With r2SCAN, we obtain for ZrNbMn3Si (space group P-3m1) a volume per atom of 14.8 Å³/atom.

Calculations on orthorhombic Co3In3P4 (space group Pmn21, #31) with r2SCAN+rVV10 yield a volume per atom of 16.3 Å³/atom.

Calculations on Fe3PtB2 (space group Amm2) with r2SCAN+rVV10 yield a volume per atom of 10.0 Å³/atom.

With r2SCAN+rVV10, we obtain for hexagonal CdAl3Sb5 (space group P63/mmc, #194) a volume per atom of 27.0 Å³/atom.

Calculations on BaW2Te5 (space group P-1) with r2SCAN yield a volume per atom of 31.6 Å³/atom.

Calculations on tetragonal MnAu6Zn (space group I4mm, #107) with r2SCAN yield a volume per atom of 16.8 Å³/atom.

Calculations on CaCr2O4 (space group Pmma) with r2SCAN+U yield a volume per atom of 11.7 Å³/atom. Measurements on CaCr2O4 (Pmmn) find a volume of 11.79 Å³/atom (diffraction).

Calculations on monoclinic perfluoroethylene (space group P21/c, #14) with optB86b-vdW yield a volume per atom of 12.7 Å³/atom.

Calculations on orthorhombic Cu2Zn3S4 (space group Cmm2, #35) with r2SCAN+rVV10 yield a volume per atom of 18.2 Å³/atom.

Calculations on tetragonal Ti2Zn3Si (space group P4mm, #99) with r2SCAN yield a volume per atom of 14.9 Å³/atom.

With r2SCAN, we obtain for orthorhombic Ti3RuGa2Ge3 (space group Amm2, #38) a volume per atom of 15.8 Å³/atom.

Calculations on orthorhombic CuTiO2 (space group Imma, #74) with r2SCAN+U yield a volume per atom of 11.7 Å³/atom.

With r2SCAN, we obtain for triclinic Cu9Ge (space group P-1, #2) a volume per atom of 11.8 Å³/atom.

Calculations on tetragonal KFe4O8 (space group I4/m, #87) with r2SCAN yield a volume per atom of 10.8 Å³/atom.

With r2SCAN+U+rVV10, we obtain for orthorhombic BiTiO3 (space group Ima2, #46) a volume per atom of 13.5 Å³/atom.

With r2SCAN, we obtain for orthorhombic LuNiGe3 (space group Cmmm, #65) a volume per atom of 17.4 Å³/atom.